First-principles data

Task: estimate the PBE result for Bi2 S1 Zn4 (P4/mmm).
Answer: D(E) averaged from about 0.2 eV below to about 0.2 eV above EF 0.393 states/eV per atom

Q: What does PBEsol give for Pt2 Si1 (P63/mmc) (external pressure of 3 GPa)?
A: The cell volume per atom is 14.4 Å3/atom.
Measurements on Pt2 Si1 (I4/mmm) at ambient pressure find a volume of 15.49 Å³/atom (diffraction).

Q: What does PBE give for C2 Nb1 Ta1 (Cm)?
A: The density is 10.63 g/cm3, the mean NN distance is 2.264 Å, the lattice parameter a is 7.816 Å, the unit-cell parameter b is 3.054 Å, the c lattice constant is 7.820 Å and the β (conventional cell) is 94.82 degrees.

Q: What does PET-MAD-S 1.6 (machine-learned potential) give for LuYOsMg (F-43m)?
A: The wavenumber of the lowest-lying optical phonon at the Brillouin zone centre (negative if imaginary) is 94.37 cm-1.

Task: estimate the MACE-MPA-0 (machine-learned potential) result for Pb2HfNbO6 (I4mm).
Answer: elastic constant C44 20.02 GPa, polycrystalline Poisson's ratio ν (Hill average) 0.361, polycrystalline P-wave velocity 4.174 km/s, polycrystalline transverse sound velocity 1.945 km/s and Debye temperature (elastic) 267.7 K

Task: estimate the PBE result for Cd1 Sr1 (Pm-3m) (remark: doubtful).
Answer: cell volume per atom 33.7 Å3/atom
Measurements on it find a volume of 32.07 Å³/atom (diffraction).

Q: What does PBEsol give for a freestanding sheet of S2 Se4 Ta3?
A: The mean NN distance is 2.510 Å, the thickness between the outermost atoms is 3.346 Å, the lattice parameter a is 5.897 Å, the unit-cell parameter b is 10.21 Å and the mean bond length between the Ta site and its 6 nearest neighbours is 2.544 Å.

Task: estimate the PBE result for C5 Ge2 Si4 Sn3 (Cm) (external pressure of 4.5 GPa).
Answer: D(E) averaged from about 0.4 eV below to about 0.4 eV above EF 0.172 states/eV per atom

Q: What does PBE give for Mo1 N2 Zr1 (P-3m1) (remark: doubtful: it includes the strain energy of another functional's geometry)?
A: The heat of formation is -0.83 eV per atom.

Q: What does LDA give for Ba2 O6 Ti1 Zr1 (Fm-3m)?
A: The lattice parameter a is 8.084 Å, the density is 6.410 g/cm3, the mean NN distance is 2.152 Å, the smallest first-neighbour distance of zirconium is 2.081 Å and the distance from zirconium to the furthest atom in its first coordination sphere is 2.081 Å.

Q: What does MACE-MPA-0+D3(BJ) (machine-learned potential) give for alpha-Li2O (-0.8% equibiaxial strain in (111))?
A: The cell volume per atom is 7.9 Å3/atom.
Experimentally, unstrained Li2O (Fm-3m) has a volume of 8.19 Å³/atom (diffraction).

Q: What does LDA give for Co1 Fe3 Pt8 (P2/m) (same cell size and shape as Fe3CoNi8) (remark: doubtful)?
A: The net magnetization is 0.16 μB per atom.

Task: estimate the r2SCAN result for a sheet of NbOI2.
Answer: calculated Eg 1.23 eV

Q: What does r2SCAN give for Al3B5As8 (Cm) (+1% biaxial strain in the (010) plane)?
A: The lattice parameter a is 12.84 Å, the unit-cell parameter b is 3.565 Å, the c lattice constant is 12.34 Å, the density is 4.317 g/cm3, the mean NN distance is 2.081 Å and the smallest first-neighbour distance of aluminum is 2.181 Å.

Q: What does PBE give for Ag3 Cu3 Sn2 (Pm) (+1% equibiaxial strain in (100))?
A: The calculated Eg is 0.00 eV.

Q: What does PBEsol give for C2 Hf1 N2 W3 (Pmm2)?
A: The D(E) averaged from about 0.2 eV below to about 0.2 eV above EF is 0.448 states/eV per atom.